{"formula": "D022 TaPd3", "case": "biaxially strained by -1.5% in the (001) plane", "xc": "TM", "mean atomic volume [Å³/atom]": 14.8, "expt.": "unstrained TaPd3 (I4/mmm): volume = 15.01 Å³/atom (diffraction)"}
{"formula": "trigonal In5GaAs3P3", "sg": "P3m1", "xc": "DFT (PBEsol)", "mean atomic volume [Å³/atom]": 25.9}
{"formula": "monoclinic PdPtAg10", "sg": "C2/m", "xc": "MS1", "mean atomic volume [Å³/atom]": 16.5}
{"formula": "tetragonal Fe2B", "xc": "DFT (PBEsol)", "mean atomic volume [Å³/atom]": 8.6, "expt.": "volume = 9.24 Å³/atom (diffraction)"}
{"formula": "cubic Zn3HgSn8", "sg": "Pm-3m", "xc": "DFT (PBEsol)", "mean atomic volume [Å³/atom]": 25.3}
{"formula": "trigonal Si3C", "sg": "P3m1", "case": "under 5 GPa", "xc": "WC", "mean atomic volume [Å³/atom]": 13.9}
{"formula": "trigonal LiCu3SSe", "sg": "P3m1", "xc": "r2SCAN+SOC", "mean atomic volume [Å³/atom]": 20.5}
{"formula": "beta-As2Te3", "sg": "R-3m", "xc": "CHGNet 0.3.0+D3(BJ) (machine-learned potential)", "mean atomic volume [Å³/atom]": 26.9, "expt.": "As2Te3 (C2/m): volume = 28.35 Å³/atom (300 K, diffraction)"}
{"formula": "tetragonal Mg2HfZr7Zn2", "sg": "I4mm", "xc": "r2SCAN+SOC", "mean atomic volume [Å³/atom]": 21.7}
{"formula": "orthorhombic GaBNP", "sg": "Pmc2_1", "xc": "r2SCAN meta-GGA", "mean atomic volume [Å³/atom]": 11.8}
{"formula": "α-AgAlO2", "xc": "vdW-DF", "mean atomic volume [Å³/atom]": 11.9, "expt.": "AgAlO2 (P63/mmc): volume = 11.09 Å³/atom (diffraction)"}
{"formula": "monoclinic SnSSe", "sg": "Cc", "xc": "LAK", "mean atomic volume [Å³/atom]": 31.2}